Calculated properties

- ordered In0.25Ga0.75Sb (P-43m), biaxially strained by -0.75% in the (111) plane: B3LYP (remark: doubtful: the run may have ended in a false, metastable or unconverged electronic or spin state) calculated direct gap Eg,dir 0.627 eV [lab value: unstrained In0.25Ga0.75Sb (alloy, F-43m): band gap 0.5 eV (polycrystal, 300 K, electrical and optical)]
- tetradymite-type Sb2SeTe2 (R-3m), +1.5% uniaxial strain along [11-20]: SevenNet-0+D3(BJ) (machine-learned potential) minimum optical phonon frequency ω_min at the Γ point (imaginary modes negative) 43.06 cm-1
- orthorhombic TiNiSi (Pnma), biaxially strained by +1% in the (001) plane: PET-OMAD-S (machine-learned potential) strain-induced change in total energy 2.466 meV per atom, average in-plane stress (tensile positive) 3.049 GPa
- M-yttrium tantalate (C2/c): PET-OMat-S (machine-learned potential) (remark: without LO-TO splitting) top zone-centre optical mode 794 cm-1 [lab value: highest zone-centre phonon 825 cm⁻¹ (powder, Raman at room temperature)]
- BaSr2Ti3O9 (Cmmm): rigid-ion Morse (force field) minimum optical phonon frequency ω_min at the Γ point (imaginary modes negative) 94.36 cm-1
- GaInPSb (R3m), +0.8% uniaxial strain along [0001]: revPBE+D3 strain-induced change in total energy 0.549 meV per atom, uniaxial normal stress (compression negative) 0.826 GPa
- B2 CuZr, biaxially strained by +2% in the (111) plane: PBEsol lattice parameter along the a axis 3.249 Å, crystallographic density Dx 7.503 g/cm³, nearest-neighbor distance averaged over all atoms 2.742 Å, shortest center-to-vertex distance in the Cu coordination polyhedron 2.742 Å, largest Cu–ligand distance in the first coordination shell 2.837 Å, relative change in the (111) interplanar spacing -1.836 % [lab value: unstrained CuZr (CsCl type, Pm-3m): a = 3.262 Å; unstrained CuZr (amorphous, metallic glass): density 7.33 g/cm³]
- Li2Si2O5 (lithium disilicate) (Ccc2), biaxially strained by +2% in the (001) plane: PBEsol largest Si–ligand distance in the first coordination shell 1.668 Å, relative change in the (001) interplanar spacing -1.162 %